Simulation summary

We ran GFN1-xTB (tight binding) on CaPb4Se5 [I4/m] and found that its atomic volume is 25.2 Å³/atom. When Cd2Hg2ZnSe5 [I-4m2] is calculated with PET-MAD-S 1.6 (machine-learned potential), the atomic volume is 27.9 Å³/atom. We ran DFT (PBEsol) on BaCaCd [P2_1/m] and found that its atomic volume is 39.7 Å³/atom. We ran DFT (PBEsol) on TaIr2 [I4_1/amd] and found that its atomic volume is 15.0 Å³/atom. We ran DFT (r2SCAN) on AlGa3NPAs2 [Cm] and found that its atomic volume is 18.7 Å³/atom. When MgNi2Cu3 [R-3m] is calculated with EAM (force field) (remark: doubtful: it relaxed to a cell whose proportions differ from the given one's by over 8%), the atomic volume is 13.8 Å³/atom. We ran EAM (force field) on CoPd3Ni3 [Imm2] and found that its atomic volume is 12.8 Å³/atom. We ran DFT (PBEsol) on La6IrRhO14 [C2/m] (remark: doubtful) and found that its atomic volume is 14.1 Å³/atom. We ran PET-OMat-S (machine-learned potential) on CdZnS2 [Pmc2_1] and found that its atomic volume is 23.0 Å³/atom. When Ta2O5 (Pmmm) is measured, the volume is 12.73 Å³/atom (diffraction). We ran DFT (PBEsol) on B-tantalum(V) oxide [C2/c] and found that its atomic volume is 12.0 Å³/atom. When GdAgGe (P-62m) is measured, the volume is 20.92 Å³/atom (diffraction). We ran DFT (PBEsol) on GdAgGe [P-62m] and found that its atomic volume is 20.3 Å³/atom. We ran MACE-MPA-0 (machine-learned potential) on Fe2CoNi [Pmmm] and found that its atomic volume is 11.5 Å³/atom. When KAuO2 (Pmmm) is measured, the volume is 15.75 Å³/atom (diffraction). We ran DFT (r2SCAN) on potassium aurate [Cmcm] and found that its atomic volume is 19.1 Å³/atom. When ScTiNi [Pnma] is calculated with PET-OMat-S (machine-learned potential), the atomic volume is 16.9 Å³/atom. We ran hybrid DFT (HSE06) on Sr2Bi2O2Te3 [C2/m] and found that its atomic volume is 28.5 Å³/atom. We ran Stillinger-Weber (force field) on CdZn4Se4Te [C2] and found that its atomic volume is 24.8 Å³/atom. We ran EAM (force field) on Ni3Fe2Cu3 [Cmmm] and found that its atomic volume is 11.5 Å³/atom. When LiCuAg2Cl4 [I-42m] is calculated with SOGGA, the atomic volume is 21.9 Å³/atom. We ran PET-OMAD-S (machine-learned potential) on ScZr7 [Immm] and found that its atomic volume is 22.5 Å³/atom. When Y4SeS3 [Cmmm] is calculated with BEEF-vdW, the atomic volume is 22.1 Å³/atom. When Ti3Cu2Pb3 [P-62m] is calculated with r2SCAN+rVV10, the atomic volume is 18.6 Å³/atom. When Nb3AgHg [Fmm2] is calculated with BEEF-vdW, the atomic volume is 19.0 Å³/atom. When Zr6Co6LiNi2 [Immm] is calculated with DFT (PBEsol), the atomic volume is 14.7 Å³/atom. When V2CdCl6 [C2/m] is calculated with rVV10 (remark: not the ground state), the atomic volume is 23.0 Å³/atom. We ran rVV10 on tantalum carbosulfide [C2/m] and found that its atomic volume is 16.4 Å³/atom. We ran PET-MAD-S 1.6 (machine-learned potential) on YB [Cmcm] and found that its atomic volume is 18.1 Å³/atom. When Pb3SSe2 [P2_1/m] is calculated with SevenNet-0 (machine-learned potential), the atomic volume is 29.1 Å³/atom. When CaAuZn3 [Cmcm] is calculated with DFT (r2SCAN), the atomic volume is 19.2 Å³/atom. When TaNb3B4 [Pm-3m] is calculated with MS-PBEl, the atomic volume is 12.1 Å³/atom. When HfTi7Mo6 [Pm] is calculated with DFT (r2SCAN), the atomic volume is 16.4 Å³/atom. When Zr6FeSn2 [P-62m] is calculated with PET-OMat-S (machine-learned potential), the atomic volume is 21.5 Å³/atom. Measurements on Sn2S3 (Pnma) find a volume of 23.28 Å³/atom (diffraction). We ran r2SCAN+rVV10 on Sn2S3 [C2/m] and found that its atomic volume is 23.0 Å³/atom.